First-principles data

| Crystal | Space group | System | Functional | Remark | Result | measured |
|---|---|---|---|---|---|---|
| CaFCl | P4/nmm | (001)-plane biaxial strain: +1.5% | r2SCAN+D3(BJ) | - | energy relative to the unstrained structure 1.735 meV per atom; half-trace of the in-plane stress tensor (compression negative) 1.254 GPa | - |
| NaAs2 | Fd-3m | - | DFT-PBEsol | doubtful | D(E) averaged from about 0.2 eV below to about 0.2 eV above E_F 0.276 states/eV per atom | - |
| AlInHgTe4 | I-4 | uniaxially strained by +2.4% along [110] | DFT-HSE06 | - | computed smallest direct gap 1.623 eV | - |
| ZnHg2S2Se | Cm | - | DFT (LDA) | - | Hg-site bond length averaged over the 4 nearest neighbours 2.560 Å | - |
| GeSb2SeTe3 | - | 2D sheet, +1% uniaxial strain along the shortest lattice vector | GLLB-SC | - | hole effective mass m_h* harmonically averaged over directions 0.270 m₀ | - |
| wurtz-stannite SnCdLi2S4 | - | (010)-plane biaxial strain: +3% | DFT-r2SCAN | - | maximum distance from Li to its first-shell neighbors 2.501 Å; out-of-plane strain ε_⊥ for the (010) orientation -2.772 % | - |
| CdLi2SiS4 | I-4 | - | MACE-MPA-0 (machine-learned potential) | without LO-TO splitting | highest Γ-point phonon frequency 470 1/cm | - |
| wurtzite CdTe | P6_3mc | - | mBJ | - | hole effective mass m_h* harmonically averaged over directions 0.358 m₀ | CdTe (F-43m): hole mass 0.72 mₑ (of the heavy hole) |
| 2H-SiC | P6_3mc | wurtzite-type initial configuration | AM05 | doubtful: it includes the strain energy of another functional's geometry | enthalpy of formation -0.3 eV/atom | SiC (phase not stated): formation enthalpy -65.3 kJ/mol, or -0.338 eV/atom (298 K) |
| HgAu5SbO6 | P-31c | - | DFT-PBE | - | average volume per atom 15 Å^3/atom | - |
| ZrHfSe4 | P-3m1 | (0001)-plane biaxial strain: +1% | PET-OMAD-S+D3(BJ) (machine-learned potential) | without LO-TO splitting | highest Γ-point phonon frequency 266 1/cm | - |
| Al2Ga3In3N8 | Cm | (100)-plane biaxial strain: -3% | DFT-r2SCAN | - | computed E_gap 1.0 eV | - |
| Al2CuPt2 | P3m1 | - | MACE-MPA-0 (machine-learned potential) | - | enthalpy of formation -0.7 eV/atom | - |
| HfZr2O6 | Immm | - | DFT-PBEsol | - | electron effective mass 0.80 m₀ | - |
| Ti3Al5 | Pmmm | -1.5% biaxial strain in the (001) plane | EAM (force field) | - | energy relative to the unstrained structure 4.334 meV per atom; half-trace of the in-plane stress tensor (compression negative) -2.894 GPa | - |
| HfZr2NbO8 | I-4 | -1% uniaxial strain along [001] | DFT-PBE | - | mean ε_trans 0.108 % | - |
| rock-salt LuS | Fm-3m | - | RPBE | - | computed E_gap 0.0 eV | - |
| elpasolite Cs2NaYBr6 | Fm-3m | - | PW91 | - | computed E_gap 4.2 eV | - |
| monoclinic TaLaO4 | - | uniaxially strained by -0.5% along [010] | DFT-r2SCAN | - | hole effective mass m_h* harmonically averaged over directions 1.901 m₀; energy relative to the unstrained structure 0.223 meV per atom; uniaxial normal stress (compression negative) -1.008 GPa | - |
| ZnK6S4 | P6_3mc | uniaxially strained by -1.5% along [11-20] | HSE06@PBE | - | computed E_gap 3.1 eV | - |
| Ag8SbAs3 | Amm2 | - | MACE-MPA-0 (machine-learned potential) | - | Voigt–Reuss–Hill shear modulus 11.58 GPa; polycrystalline Young's modulus (Hill) 33.01 GPa; polycrystalline Poisson's ratio ν (Hill average) 0.425; v_L (polycrystal) 3.252 km s⁻¹; transverse sound velocity v_t of the polycrystalline aggregate 1.174 km s⁻¹; Debye temperature from elastic constants 146.5 K | - |
| Ga2Au2SSe3 | P3m1 | - | PBE+D3(BJ) | doubtful | DOS at the Fermi level 0.190 states/eV per atom | - |
| AlInN2 | P3m1 | - | PET-OMat-S+D3(BJ) (machine-learned potential) | - | enthalpy of formation -0.7 eV/atom | - |
| MnO | P4_2/mmc | - | DFT-PBEsol | not the ground state; without LO-TO splitting | highest Γ-point phonon frequency 622 1/cm | MnO (rhombohedrally distorted rock salt, type-II antiferromagnetic, Fm-3m): highest zone-centre phonon 293.6 cm⁻¹ (single crystal, 4.3 K, inelastic neutron scattering) |
| Zn2SnS3 | P-3m1 | - | DFT-PBEsol | - | average volume per atom 18 Å^3/atom | - |
| PdK2C2 | P-3m1 | constrained to the Rb2PdC2 lattice | DFT-PBEsol | - | mean NN distance 2.157 Å; K-site bond length averaged over the 12 nearest neighbours 3.495 Å | - |
| Al2O3 | R3m | (0001)-plane biaxial strain: -2% | rigid-ion Morse (force field) | - | min. optical phonon freq. at Γ (imag. as negative) 146.9 1/cm | - |
| TiSrO3 | P6_3/mmc | uniaxially strained by +1% along [1-100] | DFT-HSE06 | - | computed smallest direct gap 3.341 eV | unstrained TiSrO3 (cubic perovskite): smallest direct gap 3.75 eV (Γ-Γ) |
| Pb4As2S5Te2 | R-3m | - | r2SCAN+rVV10 | - | hole effective mass m_h* harmonically averaged over directions 0.279 m₀ | - |
| ZrTa2CN2 | Pm | - | DFT-PBE | - | enthalpy of formation -0.9 eV/atom | - |
| Zn10CdCa | P6/mmm | uniaxially strained by +2.4% along [11-20] | DFT-PBE | - | D(E) averaged from about 0.4 eV below to about 0.4 eV above E_F 0.358 states/eV per atom; uniaxial normal stress (compression negative) 0.116 GPa | - |
| MgO | Fm-3m | +2% biaxial strain in the (001) plane | HSE06@PBE | - | computed smallest direct gap 6.187 eV | unstrained MgO (rocksalt, Fm-3m): band gap 7.77 eV (300 K) |